DFT results

tungsten silicide (P6/mmm) was studied in PBE, where its volume equals 14.1 Å³/atom. As measured, WSi2 (I4/mmm) has a volume of 13.48 Å³/atom (diffraction).